1. tetragonal V7Si (space group I4/mmm, no. 139), (100) surface plane, film 4.2 angstroms in thickness: DFT (r2SCAN) computed E_gap 0.00 eV
2. trigonal Cu3NiSr2Si2 (space group P3m1, no. 156), (11-20) surface plane, film 8.1 angstroms in thickness: hybrid DFT (HSE06) computed E_gap 0.00 eV
3. Nb3MoCN2 (space group Immm), (100) surface, 10.9 Å film: WC computed E_gap 0.00 eV
4. orthorhombic Sc4O (space group Cmce, no. 64), (110) surface plane, film 11.2 angstroms in thickness: DFT (r2SCAN) computed E_gap 0.00 eV
5. tetragonal Au2IrMg3 (space group P4/mmm, no. 123), (110) surface plane, film 11.0 angstroms in thickness: DFT (r2SCAN) computed E_gap 0.00 eV
6. Ta2Mo (space group I4/mmm): PBEsol+DMFT computed E_gap 0.00 eV
7. Ni7Zn3 (space group C2/m), (110) surface, 10.3 Å film: HSE12s computed E_gap 0.00 eV
8. Ag5Al6 (space group C2/m): HISS computed E_gap 0.00 eV
9. tetragonal CaSr8 (space group I4/mmm, no. 139): r²SCAN+rVV10 computed E_gap 0.00 eV
10. monoclinic BiLuO4 (space group P2/c, no. 13), (001) surface plane, film 5.4 angstroms in thickness: HISS computed E_gap 3.51 eV
11. tetragonal Al4Rh5Zr (space group P4/mmm, no. 123): HISS computed E_gap 0.00 eV
12. orthorhombic NbTaC (space group Pmc21, no. 26): DFT (r2SCAN) computed E_gap 0.00 eV
13. tetragonal Rb4Cs4Te3Se (space group I4mm, no. 107): DFT (PBEsol) computed E_gap 1.87 eV
14. tetragonal MgSO4 (space group I41/amd, no. 141): HISS computed E_gap 9.23 eV
15. Ti2WCo3Ge3 (space group Amm2), (010) surface, 20.9 Å film: HSEsol computed E_gap 0.00 eV
16. tetragonal AlGaSrSe4 (space group P4/nbm, no. 125), (100) surface plane, film 15.3 angstroms in thickness: TASK computed E_gap 3.09 eV
17. rhombohedral Ge3C (space group R-3m, no. 166), (11-20) surface plane, film 5.4 angstroms in thickness: DFT-LDA computed E_gap 0.00 eV
18. NaCuZrTe3 (space group Pnma), (100) surface, 7.4 Å film: hybrid DFT (HSE06) computed E_gap 0.54 eV
19. hexagonal CuPt2 (space group P63/mmc, no. 194), (0001) surface plane, film 6.6 angstroms in thickness: DFT (r2SCAN) computed E_gap 0.00 eV
20. Ga3Nb5, (101)-cut slab, ~11 Å thick, outermost Nb replaced by Hf: hybrid DFT (HSE06) computed E_gap 0.00 eV
21. orthorhombic MgGeN2 (space group Pna21): hybrid DFT (HSE06) computed E_gap 4.23 eV; vs measured: MgGeN2 (Pna21): band gap 4.28 eV (film, optical transmittance)
22. CsI2Br (space group Pnma), (010) surface, 13.1 Å film: TM computed E_gap 2.22 eV
23. tetragonal SnS2 (space group I-42d, no. 122), (110) surface plane, film 6.1 angstroms in thickness: hybrid DFT (HSE06) computed E_gap 2.14 eV; vs measured: bulk SnS2 (CdI2 type, berndtite, P-3m1): band gap 2.2 eV
24. TcSr2O4, (001)-cut slab, ~13 Å thick, outermost Sr replaced by Pb: DFT (r2SCAN) computed E_gap 0.00 eV